Calculated properties

Q: What does r2SCAN give for monoclinic Mn2 S4 Ti1 (Cm) ((001) biaxial strain, ε = +0.8%)?
A: The magnetic moment is 1.43 Bohr magnetons per atom.

Q: What does PBEsol+SOC give for EuSe2 (P4/nmm) (on the lattice of LaSe2)?
A: The magnetic moment is 2.10 Bohr magnetons per atom.
Experimentally, unstrained EuSe2 (tetragonal, I4/mcm) has a saturation moment per atom of 2.333 μB (single crystal, in a saturating field, 2 K, isothermal magnetisation).

Q: What does HSE06 give for tetragonal As2 Cu1 U1 (P4/nmm) ((001) biaxial strain, ε = +1%)?
A: The magnetic moment is 0.54 Bohr magnetons per atom.
Experimentally, unstrained As2 Cu1 U1 (P4/nmm) has a saturation moment per atom of 0.3175 μB (single crystal, magnetisation).

Q: What does r2SCAN give for tetragonal Co8 Mo1 V1 (P4/m) (remark: doubtful)?
A: The magnetic moment is 1.18 Bohr magnetons per atom.

Q: What does LDA give for trigonal ordered VWS3.5Te0.5 (P3m1)?
A: The magnetic moment is 0.04 Bohr magnetons per atom.

Task: estimate the PBEsol+SOC result for TaFe (Pm-3m) (spins parallel).
Answer: magnetic moment 0.47 Bohr magnetons per atom

Task: estimate the HSE06 result for hexagonal Al1 O3 V1 (P63/mmc) (↑↓↑↓ spin order).
Answer: magnetic moment 0.00 Bohr magnetons per atom

Task: estimate the LAK result for rhombohedral Ba1 Ni1 O8 Se2 (R-3).
Answer: magnetic moment 0.17 Bohr magnetons per atom

Q: What does HSE06 give for FePb2TaO6 (I4/m) (remark: not the ground state)?
A: The magnetic moment is 0.50 Bohr magnetons per atom.

Q: What does r2SCAN give for monoclinic As2 Cs1 O7 V1 (C2) (ε_biax = +4.5% in the (010) plane, all other strains zero)?
A: The magnetic moment is 0.18 Bohr magnetons per atom.

Q: What does TM give for monoclinic Mn1 O6 Pb2 W1 (P21/c) (remark: not the ground state)?
A: The magnetic moment is 0.50 Bohr magnetons per atom.

Q: What does WC give for cubic Ca1 Ce2 O4 (Fd-3m)?
A: The magnetic moment is 0.29 Bohr magnetons per atom.

Q: What does optB86b-vdW+U+SOC give for orthorhombic Gd2 Ni1 Zn3 (Pmm2)?
A: The magnetic moment is 2.47 Bohr magnetons per atom.

Q: What does PBEsol give for K2Pd2CoS4 (Fmmm) (spins ferromagnetic)?
A: The magnetic moment is 0.11 Bohr magnetons per atom.

Task: estimate the HSE06 result for Cr2SSe2 (R-3m).
Answer: magnetic moment 1.20 Bohr magnetons per atom

Task: estimate the DD-r2SCANH result for monoclinic Au1 Co1 Na2 O4 (Pm) (at 4 gigapascals).
Answer: magnetic moment 0.00 Bohr magnetons per atom

Task: estimate the r2SCAN result for rhombohedral Ir3 Ni1 (R-3m).
Answer: magnetic moment 0.16 Bohr magnetons per atom

Q: What does HSE06 give for tetragonal Co5 Mn4 (I4/mmm)?
A: The magnetic moment is 2.68 Bohr magnetons per atom.

Task: estimate the PBEsol+SOC result for orthorhombic Fe3 Rh1 (Pmmn) (remark: doubtful).
Answer: magnetic moment 0.00 Bohr magnetons per atom
As measured, Fe0.75Rh0.25 (alloy) has a saturation moment per atom of 2.39 μB (0 K).

Q: What does B3PW91 give for monoclinic C2 Mn1 N2 S2 (C2/m) (up-up-down magnetic order)?
A: The magnetic moment is 0.24 Bohr magnetons per atom.

Q: What does r2SCAN give for V3Mn4Si (R-3m) (+2% uniaxial strain along [1-100]) (remark: doubtful)?
A: The magnetic moment is 0.13 Bohr magnetons per atom.

Task: estimate the HSE06 result for Cs2CuH4 (I4/mmm).
Answer: magnetic moment 0.14 Bohr magnetons per atom

Task: estimate the PBEsol result for tetragonal Al2 Mn1 Pt4 V1 (P4mm) (sheared by +0.75% between the [100] and [001] axes).
Answer: magnetic moment 0.00 Bohr magnetons per atom

Q: What does HSE06 give for Ti2SiCrC4 (P3m1)?
A: The magnetic moment is 0.25 Bohr magnetons per atom.